Calculated properties

Task: estimate the HSE06+D3(BJ) result for triclinic C2ClNO (space group #2) (pressure: 1.5 GPa).
Answer: volume 16 Å³/atom

Task: estimate the DFT-PBEsol result for trigonal BaLaAu2Sn2 (space group #164) (under uniaxial strain of +1% in the [0001] direction).
Answer: volume 28 Å³/atom

Task: estimate the hybrid DFT (HSE06) result for rhombohedral Zr2CrFe3 (space group #166) (remark: not the ground state; doubtful).
Answer: volume 17 Å³/atom

Task: estimate the DFT (LDA) result for trigonal Ca2IrZn6 (space group #164).
Answer: volume 17 Å³/atom

Task: estimate the PET-OMat-S (machine-learned potential) result for orthorhombic YNi2GeSb (space group #42).
Answer: volume 18 Å³/atom

Q: What does TM give for cubic NiCuTe (space group #216) (pressure: 5 GPa)?
A: The volume is 15 Å³/atom.

Task: estimate the DFT (r2SCAN) result for rhombohedral CsAuF6 (space group #166) (-1% (0001) biaxial strain).
Answer: volume 18 Å³/atom

Q: What does DFT-PBEsol give for trigonal In2Au2Sn (space group #164)?
A: The volume is 23 Å³/atom.

Task: estimate the rev-vdW-DF2 result for orthorhombic TaMoAuPt (space group #47).
Answer: volume 16 Å³/atom

Task: estimate the HISS result for tetragonal Cs2TeCl4Br2 (space group #139).
Answer: volume 35 Å³/atom

Q: What does DFT-PBEsol give for orthorhombic SrAg2SiTe4 (space group #23)?
A: The volume is 29 Å³/atom.

Task: estimate the mBEEF result for rhombohedral CdLaAg2 (space group #166).
Answer: volume 24 Å³/atom

Task: estimate the DFT-PBEsol result for orthorhombic Au2Sn (space group #36).
Answer: volume 20 Å³/atom

Q: What does SevenNet-0 (machine-learned potential) give for hexagonal Hf6PtAl2 (space group #189) (-3% (11-20) biaxial strain)?
A: The volume is 20 Å³/atom.

Task: estimate the MACE-MPA-0 (machine-learned potential) result for tetragonal Ti2V2Mn (space group #139).
Answer: volume 14 Å³/atom

Q: What does AM05 give for antiperovskite Sr3SnO (space group #221) (under uniaxial strain of -0.8% in the [001] direction)?
A: The volume is 27 Å³/atom.

Task: estimate the DFT (LDA) result for tetragonal Y2IrAgC (space group #123).
Answer: volume 18 Å³/atom

In experiments on unstrained CuO (C2/c), the volume is 10.13 Å³/atom (diffraction).
Task: estimate the WC result for tetragonal CuO (space group #131) (under uniaxial strain of -1.6% in the [100] direction).
Answer: volume 11 Å³/atom

Q: What does SevenNet-l3i5+D3(BJ) (machine-learned potential) give for orthorhombic BiNO2F6 (space group #65) (pressure: 3 GPa)?
A: The volume is 13 Å³/atom.

Measurements on unstrained MgGeO3 (R-3) find a volume of 9.67 Å³/atom (diffraction).
Task: estimate the rigid-ion Morse (force field) result for ilmenite-type MgGeO3 (space group R-3) (+0.5% uniaxial strain along [0001]).
Answer: volume 10 Å³/atom

When MgS (Fm-3m) is measured, the volume is 17.61 Å³/atom (diffraction).
Q: What does DFT-PBEsol give for hexagonal MgS (space group #186)?
A: The volume is 23 Å³/atom.

Q: What does DFT (r2SCAN) give for trigonal YAgSeS (space group #156) (-1% (0001) biaxial strain)?
A: The volume is 25 Å³/atom.

As measured, unstrained RhSn2 (I4/mcm) has a volume of 19.37 Å³/atom (diffraction).
Task: estimate the hybrid DFT (HSE06) result for tetragonal RhSn2 (space group #140) (+2% (001) biaxial strain).
Answer: volume 20 Å³/atom

Q: What does HISS give for cubic ZrAgZn2 (space group #216)?
A: The volume is 17 Å³/atom.